Simulation summary

HSE predicts that P replacing Se in W2SSeTe2 [P3m1] (1 of 4 replaced) (remark: doubtful: it includes the strain energy of another functional's geometry) has a substitution energy E_sub of 1.32 eV.

r²SCAN predicts that IrSc2Mg(110) [Fm-3m] (11.7-Å-thick slab) has a DOS near EF (about ±0.2 eV) of 0.916 states/eV per atom.

PET-OMat-S (machine-learned potential) gives AlZn4Sc5 [P4/mmm] a shear modulus (VRH average) of 39.50 GPa, a Hill Young's modulus EH of 100.6 GPa, an elastic stiffness constant C11 of 98.01 GPa, an elastic stiffness constant C12 of 59.83 GPa, an elastic stiffness constant C13 of 63.61 GPa and an elastic stiffness constant C33 of 94.62 GPa.

HSE predicts that Ge substituting for Al (6-fold site) in sillimanite (Al2SiO5) [Pnma] (1 in 8) (remark: doubtful: a missing or small moment may come from starting with too little spin, or none) has a calculated largest energy gap near the Fermi level of 4.246 eV, a calculated energy gap between occupied and unoccupied states of 0.000 eV, a net magnetic moment of the simulation cell (spin only) of 0.000 μB and a maximum atom-resolved spin moment of 0.000 μB. Experiment gives undoped Al2SiO5 (Pnma) a band gap of 9.1 eV (single crystal, XPS valence edge plus core-level electron energy loss onset).

HSE12 gives Sn4CuAu2(001) [C2/m] (5.9-Å-thick slab) (remark: doubtful: it includes the strain energy of another functional's geometry) an E_surf of 0.48 J m-2.

r²SCAN predicts that Pt replacing Al in α-Al2O3 [R-3c] (1 of 16 replaced) (remark: doubtful) has a substitution energy E_sub of 9.66 eV.

r²SCAN+D3(BJ) gives Na6H2Cl3F [Cm] (remark: doubtful: it includes the strain energy of another functional's geometry) a ΔEf of -1.63 eV per atom.

OFR2 gives a (110)-cut slab of CuPd2Mg (thickness ~11 Å, Au replacing the outermost Cu atoms) a DOS near EF (about ±0.2 eV) of 0.251 states/eV per atom.

DFT-LDA gives the (100) surface of AgCuIn2Te4 [I-42m] (6.3 Å film) a VBM depth below vacuum of 4.94 eV.

PET-OMAD-S+D3(BJ) (machine-learned potential) predicts that GaIn4N5 [Imm2] has a shear modulus (VRH average) of 55.99 GPa, a Hill Young's modulus EH of 148.8 GPa, a Poisson's ratio (Voigt–Reuss–Hill average) of 0.329, an estimated Vickers hardness (empirical correlation) of 8.455 GPa, a longitudinal wave velocity of the polycrystalline aggregate of 5.628 km/s and a speed of sound (shear waves, polycrystal) of 2.842 km/s.

GGA-PBEsol gives Sn7Au2Ni4 [C2/m] a min. optical phonon freq. at Γ (imag. as negative) of 48.30 1/cm.

HISS predicts that Au2RhSc [P4/mmm] has a DOS near EF (about ±0.4 eV) of 0.127 states/eV per atom.

GGA-PBEsol gives Si replacing Bi (site 1 of 3) in InBi3Se6 [Cm] (1 of 9 replaced) (remark: doubtful: it includes the strain energy of another functional's geometry) a substitution energy E_sub of 1.05 eV.

r²SCAN predicts that CdBa2(110) [I4/mmm] (11.9-Å-thick slab) has an E_surf of 0.39 J m-2.

r²SCAN+SOC gives a neutral vacant Y site (next to 2 Cu and 5 Pd) in CuPd3Y4 [Pmm2] (supercell of 32 atoms) a DOS near EF (about ±0.4 eV) of 0.660 states/eV per atom.

r²SCAN+SOC predicts that a neutral Al antisite on the C site (next to 6 Ti) in Al2WTi3C2 [P3m1] (supercell of 32 atoms) has a DOS near EF (about ±0.4 eV) of 0.439 states/eV per atom.